DFT results

Formula & Symmetry & Method & G (polycrystalline average) [GPa] & E$_{iso}$ [GPa] & Isotropic Poisson's ratio & Single-crystal elastic constant C11 [GPa] & Single-crystal elastic constant C12 [GPa] & Single-crystal elastic constant C13 [GPa] & experimental value \\
\hline
ZnCr2O4 & Fd-3m & PBE+U & 73.3 & 193 & 0.316 & 252 & 135 & 135 & - \\
C15 TaV2 & Fd-3m & r²SCAN0 & 91.0 & 237 & 0.304 & 312 & 147 & 147 & shear modulus 47.8 GPa (10 K, resonant ultrasound spectroscopy), Poisson's ratio 0.375 (300 K, resonant ultrasound spectroscopy); TaV2 (alloy, Im-3m): Young's modulus 143.8 GPa (295 K, resonant ultrasound spectroscopy) \\